| crystal | space group | system | method | remark | result | experimental value |
|---|---|---|---|---|---|---|
| HfZrTi2S8 | Cmm2 | (001)-plane biaxial strain: -1% | GFN1-xTB (tight binding) | - | strain energy 1.700 meV atom⁻¹; average in-plane stress (tensile positive) -1.345 GPa | - |
| ZrTaGe2 | P4/mmm | - | PW91 | doubtful: it includes the strain energy of another functional's geometry | heat of formation -0.3 eV atom⁻¹ | - |
| TlCu2TaS4 | Ama2 | +2.4% biaxial strain parallel to (001), zero out-of-plane strain | CHGNet 0.3.0 (machine-learned potential) | - | strain energy 2.291 meV atom⁻¹; average in-plane stress (tensile positive) 0.546 GPa | - |
| rhombohedral BaTiO3 | - | (0001)-plane biaxial strain: +3% | GGA-PBE | doubtful: the result may have an error that comes from the set-up or the analysis | direction-averaged hole mass m_h (harmonic mean) 1.411 m0 | - |
| SrCaNi4O8 | Pmmn | - | PBE+U | - | atomic volume 12 A^3/atom | - |
| Pt2SnSi | Pmn21 | +2% biaxial strain parallel to (001), zero out-of-plane strain | r2SCAN meta-GGA | doubtful | strain energy 14.10 meV atom⁻¹ | - |
| SrTi2SnO6 | P4/mmm | - | GGA-PBEsol | - | VRH shear modulus G 104.3 GPa; Young's modulus (Voigt–Reuss–Hill average) 264.1 GPa; single-crystal elastic constant C11 334.0 GPa; single-crystal elastic constant C12 115.5 GPa; single-crystal elastic constant C13 116.2 GPa | - |
| Pb3WO5BrCl | Cmcm | (010)-plane biaxial strain: -3% | GGA-PBE | - | direction-averaged hole mass m_h (harmonic mean) 0.830 m0; strain energy 9.707 meV atom⁻¹; average in-plane stress (tensile positive) -2.573 GPa | - |
| BN | F-43m | -0.8% biaxial strain in the (001) plane | GFN1-xTB (tight binding) | - | calculated energy gap 9.8 eV | unstrained BN (cubic, F-43m): band gap = 6.4 eV |
| AgBiI4 | Imma | +3% shear deformation between [100] and [001] | GGA-PBE | - | strain energy 0.459 meV atom⁻¹; τ_shear 0.115 GPa | - |
| Si5CGe4 | Imm2 | (001)-plane biaxial strain: +1.5% | GGA-PBEsol | without LO-TO splitting | highest Γ-point phonon frequency 719 1/cm | - |
| NiSi2 | Fm-3m | +2% biaxial strain parallel to (001), zero out-of-plane strain | GGA-PBEsol | - | near-Fermi-level density of states (DOS, window half-width ≈ 0.2 eV) 0.309 states/eV per atom; Fermi-surface average of v_F 6.819 10⁵ m/s; strain energy 10.29 meV atom⁻¹; average in-plane stress (tensile positive) 6.272 GPa | - |
| AgAu3 | Pm-3m | on the lattice of CuAu3 | GGA-PBEsol | - | Hill-averaged Poisson ratio 0.410; polycrystalline P-wave velocity 4.032 km s⁻¹; polycrystalline shear wave velocity 1.578 km s⁻¹; Debye temperature from elastic constants 212.7 K | - |
| Sc5Sn3 | P63/mcm | - | PET-OMat-S (machine-learned potential) | - | heat of formation -0.7 eV atom⁻¹ | - |
| tetragonal PbTiO3 | P4mm | - | SCAN | doubtful: it relaxed to a cell whose proportions differ from the given one's by over 8% | VRH shear modulus G 51.10 GPa; Young's modulus (Voigt–Reuss–Hill average) 128.0 GPa; single-crystal elastic constant C11 252.6 GPa; single-crystal elastic constant C12 97.29 GPa; single-crystal elastic constant C13 75.98 GPa | Young's modulus = 81 GPa (298 K), C11 = 235 GPa (perovskite, 300 K, Brillouin scattering), C12 = 97 GPa (perovskite, 300 K, Brillouin scattering), C13 = 77 GPa (single crystal, Brillouin scattering) |
| Re4STe7 | P3m1 | - | rev-vdW-DF2 | - | near-Fermi-level density of states (DOS, window half-width ≈ 0.4 eV) 0.794 states/eV per atom; spin polarisation in the vicinity of the Fermi level 13.92 %; largest single-site spin moment (m_max) 0.603 μ_B | - |